* CsSi$_4$Se$_{10}$H$_3$ [P1]: r2SCAN+rVV10 crystallographic density D$_x$ 3.38 g/cm3, decomposition energy (negative if stable) 12 meV/atom, cohesion energy 3.50 eV/atom
* indium tribromide (InBr$_3$) [C2/m]: vdW-DF-cx V/N 31.4 Å3/atom [experiment: volume = 30.33 Å³/atom (diffraction)]
* LiBaBr3 [Cmcm]: r2SCAN, of the electrons alone optical index n 1.829, optical anisotropy Δn 0.020
* neodymium orthoniobate (NdNbO$_4$) [C2/c]: DFT-r2SCAN percentage of the positive CTE contribution offset by negative-Grüneisen modes at room temperature (r2SCAN) 1 %
* NaAs$_4$O$_6$Br [P$\bar{3}$1m]: DFT-HSE06 calculated minimum direct band gap 4.46 eV
* MgY$_2$CBr$_4$ [P$\bar{3}$m1]: DFT-HSE06 calculated band-gap energy 1.63 eV
* TcTi$_2$H$_2$ [I4/mmm]: DFT-r2SCAN minimum plasma frequency over all directions 3.98 eV, maximum directional plasma frequency ω$_p$,max 5.07 eV, Fermi velocity (RMS average) 5.28 10⁵ m/s, ρ$_{0λ}$ 14.0 10⁻¹⁶ Ω m², best-axis ρλ product 10.8 10⁻¹⁶ Ω m², ρλ along the worst axis 16.5 10⁻¹⁶ Ω m²
* AuAgS [Fd$\bar{3}$m]: r2SCAN+rVV10 V/N 24.8 Å3/atom
* KPdH2 [P4/mmm]: DFT-PBEsol room-temperature resistivity 4.8 μΩ-cm
* Ag$_2$LiNaTe$_2$ [Pmn2$_1$]: r2SCAN+rVV10 V/N 23.5 Å3/atom
* AlGeTe$_3$ [C2/m]: r2SCAN+D4 net spin moment 0.00 μ_B/atom
* ThCaN$_2$ [R$\bar{3}$m]: DFT-HSE06 calculated minimum direct band gap 2.24 eV
* Bi$_2$OS$_2$ [P4/nmm]: a fit to the RPA's screening (on r2SCAN's bands) inverse screening length 1.24 Å⁻¹
* zirconium nitride iodide (ZrNI) [R$\bar{3}$m]: r2SCAN+D4 crystallographic density D$_x$ 6.03 g/cm3, decomposition energy (negative if stable) 25 meV/atom [experiment: ZrNI (FeOCl type, Pmmn): density = 5.31 g/cm³ (X-ray density, X-ray powder diffraction)]
* HgPd$_2$P$_2$S$_2$ [P2$_1$/c]: r2SCAN+rVV10 ΔE$_f$ -0.35 eV/atom
* Lu4Pt3 [P4/mmm]: r2SCAN, for the best-conducting or the mean polarisation energy of the first plasmon for the polarisation of highest conductivity or averaged over polarisations 12.05 eV
* SbB$_3$O$_6$ [C2]: a calculation of effective masses (r2SCAN on HSE06's structure, without spin-orbit coupling) m$_h$* along the lightest direction 1.49 m0, hole effective mass in the heaviest direction 27.91 m0, VB1–VB2 splitting at the VBM 1.15 eV, minimum energy separation to the next conduction band for states near the CBM 1.65 eV, minimum splitting between the top two valence bands near the VBM 0.82 eV
* InCaF$_3$ [R$\bar{3}$c]: DFT-r2SCAN ΔE$_f$ -3.15 eV/atom
* ZnNiLu$_2$ [Fm$\bar{3}$m]: DFT-r2SCAN V/N 19.0 Å3/atom
* SnNb$_4$B$_2$S [P$\bar{6}$m2]: r2SCAN, Reuss's bound at 300 K r2SCAN-calculated K$_{Reuss}$ at room temperature 165 GPa
* TiN [P63/mmc]: a learned potential, harmonic, on a structure that the potential relaxed and DFT didn't wavenumber of the lowest-lying q = 0 optical phonon computed with an ML potential (negative for an unstable mode) 119 cm-1, MLIP highest zone-center phonon frequency without the non-analytical correction 596 cm-1, phonon ω$_{min}$ over cell-doubling q (ML potential, < 0 if imaginary) 67 cm-1, largest imaginary phonon frequency from a machine-learning potential (given as negative, 0 if none) 0 cm-1, highest phonon frequency from a machine-learned interatomic potential 617 cm-1, average vibrational frequency calculated with a machine-learned force field 408 cm-1
* GaRuSb [F$\bar{4}$3m]: DFT-PBEsol V/N 18.9 Å3/atom
* Bi$_2$O$_2$BrCl$_3$ [Cm]: DFT-r2SCAN V/N 22.9 Å3/atom
* CoMnAs [Pnma]: r2SCAN, from the Fermi surface average unscreened plasma frequency 1.31 eV